* CdMgSSe [P3m1], -1.5% biaxial strain in the (0001) plane: GGA-PBEsol theoretical minimum direct energy gap 1.312 eV
* chalcopyrite AgAlSe2, +1% uniaxial strain along [100]: PBEsol+D3(BJ) theoretical minimum direct energy gap 1.105 eV [experiment: unstrained AgAlSe2 (I-42d): band gap = 2.55 eV]
* AlCNSi [P3m1], -2.4% uniaxial strain along [11-20]: HSE theoretical minimum direct energy gap 5.327 eV
* GeSi [Fmmm], -1.5% biaxial strain in the (001) plane, other dimensions held: r²SCANh theoretical minimum direct energy gap 0.782 eV
* 3R-MoSSe [R3m], +1.5% biaxial strain in the (0001) plane: r²SCAN+rVV10 theoretical minimum direct energy gap 1.525 eV
* Al2As4Ga3P [R3m], -2.4% uniaxial strain along [11-20], other dimensions held: HSE theoretical minimum direct energy gap 1.984 eV, E(ε) − E(0) 6.204 meV/atom, uniaxial normal stress (compression negative) -3.767 GPa
* Hg2SSe2Zn [P3m1]: HSE theoretical minimum direct energy gap 0.360 eV
* LiO4VZn [Cmcm], at 5 GPa: PBEsol+U theoretical minimum direct energy gap 3.151 eV
* Be2CdHg2O5 [R3m]: r²SCANh+SOC theoretical minimum direct energy gap 0.839 eV
* Cu2In2STe3 [C2]: HSE theoretical minimum direct energy gap 1.016 eV, mh* (harmonic average over directions) 0.246 m_0
* Cd4MgS4Se [R3m], +2.4% biaxial strain in the (11-20) plane: r²SCAN theoretical minimum direct energy gap 1.120 eV
* CuCd2GaSe4 [I-4], -3.6% biaxial strain in the (110) plane, other dimensions held: OFR2 theoretical minimum direct energy gap 0.382 eV
* Zr3S4Se2 [P3m1]: HSE06+D3(BJ) theoretical minimum direct energy gap 1.891 eV
* chalcopyrite CdSnP2 [I-42d]: HSE theoretical minimum direct energy gap 1.178 eV [experiment: band gap = 1.2 eV]
* CaPb2S3SrTe [Pm], on the lattice of SrCaSn2TeS3: GGA-PBEsol theoretical minimum direct energy gap 1.516 eV
* Zn4O3S [I-42m], at 12 GPa: HISS theoretical minimum direct energy gap 3.361 eV
* CdHgSe2 [Cm], at 4 GPa: PBE0-1/3 theoretical minimum direct energy gap 1.816 eV
* ClLaTe [Pnma]: DFT-LDA theoretical minimum direct energy gap 0.793 eV
* F4Rb2Zn [I4/mmm], on the lattice of Rb2CdF4: HSEsol theoretical minimum direct energy gap 7.199 eV
* AsO3Sc [R3m]: RS-DDH theoretical minimum direct energy gap 6.657 eV
* MgPb2S3 [P3m1]: CAM-B3LYP theoretical minimum direct energy gap 4.338 eV
* CCs4N4Si [C2/m]: GGA-PBEsol theoretical minimum direct energy gap 1.244 eV
* Mg3HgTe4 [P-43m], -1.5% uniaxial strain along [001]: DD-RSH-CAM theoretical minimum direct energy gap 2.291 eV
* Ga2In3N8Sc3 [P2/m], +2.4% biaxial strain in the (010) plane, other dimensions held: HSE theoretical minimum direct energy gap 2.202 eV
* Al3As2In2Sb3 [R3m]: r²SCANh theoretical minimum direct energy gap 1.079 eV
* Ca3N2 [P-3m1], +1.2% biaxial strain in the (10-10) plane: HSE theoretical minimum direct energy gap 2.815 eV, E(ε) − E(0) 0.738 meV/atom, direction-averaged in-plane stress σip (positive for tension) 0.602 GPa [experiment: unstrained Ca3N2 (α, anti-bixbyite, Ia-3): band gap = 1.55 eV]
* CaO4W [P2/c]: GGA-PBEsol theoretical minimum direct energy gap 3.577 eV
* wurtzite MgTe [P63mc], +3% shear strain between [11-20] and [0001]: HSE theoretical minimum direct energy gap 3.238 eV [experiment: unstrained MgTe (β, wurtzite, P63mc): band gap = 3.49 eV (direct)]
* GaN, +2% biaxial strain in the (10-10) plane, other dimensions held: PBEsol+D3 theoretical minimum direct energy gap 1.602 eV [experiment: unstrained GaN (P63mc): band gap = 3.4 eV (bulk)]
* Mg2WO5 [Cmcm]: HSE theoretical minimum direct energy gap 4.269 eV
* Cl3Ga [P-1]: GW (G0W0@r²SCAN) theoretical minimum direct energy gap 7.433 eV
* HI2K [C2/c]: DD-r²SCANH theoretical minimum direct energy gap 6.411 eV